Computed values

| formula | symmetry | system | lab value | theory | volume [Å³/atom] |
|---|---|---|---|---|---|
| Cs2Cd6As5 | #160 | - | - | DFT-r2SCAN | 29.9 |
| TiBeB | #187 | spin polarization neglected | - | DFT-r2SCAN | 9.7 |
| CuAuS | #227 | - | - | DFT-r2SCAN | 22.6 |
| HgZnGeSe4 | I-4 | - | - | r²SCAN+rVV10 | 25.9 |
| ordered Cs0.5Na0.5AcO2 | #156 | - | - | DFT-PBEsol | 19.8 |
| SrGaAlO4 | P21 | - | - | DFT-r2SCAN | 14.1 |
| fergusonite LaNbO4 | C2/c | - | volume = 13.85 Å³/atom (diffraction) | r²SCAN+rVV10 | 13.8 |
| Zr2ZnGa5 | #139 | - | - | DFT-r2SCAN | 16.8 |